First-principles data

Crystal & Symmetry & System & Theory & Remark & Result & experimental value \\
\hline
2H-BaNiO3 & P63/mmc & - & r2SCAN meta-GGA & - & magnetization M 0.00 μ_B/atom & - \\
CaPd2Ag & I4/mmm & (100) surface & DFT (PBEsol) & - & E_vac − EF 3.81 eV & - \\
(01-12) SnPt7Ca8F48 surface & R-3, #148 & - & r2SCAN meta-GGA & - & specific surface energy 0.38 J/m2 & - \\
Li4Ge2O5 & Cm, #8 & non-spin-polarized & HSE06 hybrid DFT & - & computed E_gap 4.83 eV & - \\
ThHf2Co9 & R-3m & - & r2SCAN meta-GGA & - & V/N 13.8 Å3/atom & - \\
LiBa3Ir2O9 & P63/mmc & - & DFT (PBEsol) & - & V/N 13.4 Å3/atom & volume 13.80 Å³/atom (diffraction) \\
monoclinic thorium dicarbide & - & - & r2SCAN+rVV10 & - & magnetization M 0.00 μ_B/atom & - \\
Bi2TbO4Cl & P4/mmm, #123 & - & HSE06 hybrid DFT & 4f levels left out & computed E_gap 2.36 eV & - \\
Cu5LaSi3 & Cmcm, #63 & - & DFT (PBEsol) & - & density 6.72 g/cm^3; energy relative to competing phases 57 meV atom⁻¹; DOS(EF) 0.38 per eV per atom & - \\
antiperovskite Ca3GeN & - & - & r2SCAN meta-GGA & - & V/N 22.0 Å3/atom & volume 21.53 Å³/atom (diffraction) \\
zircon-type yttrium arsenate & - & - & r2SCAN+rVV10 & - & magnetization M 0.00 μ_B/atom & - \\
Cu5Au6 & Immm & - & r2SCAN meta-GGA & - & shear modulus of elasticity 23 GPa; Young's modulus of elasticity 64 GPa & - \\